MACE-MPA-0 (machine-learned potential) run on TaInSeS (Pmm2), m/n superlattice, m = 1, n = 1 finished: B_0 = 47 GPa
PBEsol run on VTiC2 (R-3m) finished: electronic density of states near the Fermi level (within about 0.4 eV) = 0.399 states/eV per atom
PBE0@PBE run on LaYO3 (lanthanum yttrium oxide) (P3m1), m/n superlattice, m = 1, n = 1 finished: calculated energy band gap = 6.67 eV
r2SCAN+D3(BJ) run on Janus SnSSe (P3m1) finished: formation energy from the elements = -0.51 eV/atom
SevenNet-0+D3(BJ) (machine-learned potential) run on BeBrCl (Ima2), m/n superlattice, m = 1, n = 1 finished: B_0 = 11 GPa
MACE-MPA-0 (machine-learned potential) run on HfZrGeSiO8 (I-4), m/n superlattice, m = 1, n = 1 finished: shear modulus (VRH average) = 90.38 GPa, E_VRH = 238.0 GPa, elastic modulus C11 = 387.1 GPa, elastic modulus C12 = 158.7 GPa, elastic modulus C13 = 143.4 GPa, elastic modulus C33 = 300.3 GPa
PBEsol run on ScAlO3 (scandium aluminate) (Pm-3m) finished: average electron effective mass = 0.59 mₑ
RPBE run on WSeTe, sheet, bilayer, 180° twist, Se above a hollow site (remark: doubtful) finished: E_vac − E_CBM = 3.00 eV
LDA run on Pt2SeSTe2 (P3m1), m/n superlattice, m = 1, n = 1 finished: electronic density of states near the Fermi level (within about 0.4 eV) = 0.309 states/eV per atom
GW (G0W0 from PBE) run on trigonal lithium niobate finished: calculated energy band gap = 5.03 eV; vs observed: optical gap 3.85 eV (optical absorption)
PBEsol run on V2TaNbO8 (P-4m2), m/n superlattice, m = 2, n = 2 finished: net magnetization = 0.31 μ_B/atom
PBEsol run on HfTiZr2N4 (Pmm2), m/n superlattice, m = 1, n = 1 finished: mean interatomic distance between titanium and its 6 nearest neighbouring atoms = 2.196 angstrom
PBE run on ZrRu3C (Pm-3m) finished: V/N = 13.7 Å³/atom
r2SCAN run on LiBiTiSnO6 (R3), m/n superlattice, m = 2, n = 2 finished: formation energy from the elements = -2.16 eV/atom
PET-OMAD-S (machine-learned potential) run on ordered Hg0.5Mg0.5Se (P63mc) finished: formation energy from the elements = -0.70 eV/atom
revPBE run on VSiC2 (P63mc) finished: electronic density of states near the Fermi level (within about 0.4 eV) = 0.538 states/eV per atom
Stillinger-Weber (force field) run on ZnHg2STe2 (P3m1) finished: V/N = 28.1 Å³/atom
PBEsol run on Pt3SnPbTeS (R3m), 1 + 1 superlattice (remark: doubtful: it relaxed to a cell whose proportions differ from the given one's by over 8%) finished: V/N = 21.5 Å³/atom
PET-OMAD-S (machine-learned potential) run on ordered In0.5Al0.5P (P-4m2) finished: V/N = 22.8 Å³/atom
PBEsol run on In2GaAs2Sb (P3m1) finished: electronic density of states near the Fermi level (within about 0.4 eV) = 0.081 states/eV per atom
PBEsol run on CrMoN2 (P-3m1) (remark: doubtful) finished: electronic density of states near the Fermi level (within about 0.4 eV) = 0.679 states/eV per atom
optB88-vdW run on Sn2Ge2Se2TeS (Pm), m/n superlattice, m = 1, n = 1 finished: calculated energy band gap = 0.83 eV
PBE+D3(BJ) run on SnS2, sheet finished: ionization potential (IP) = 6.76 eV
Stillinger-Weber (force field) run on Zn4S2TeSe (P-4m2), m/n superlattice, m = 1, n = 1 finished: B_0 = 90 GPa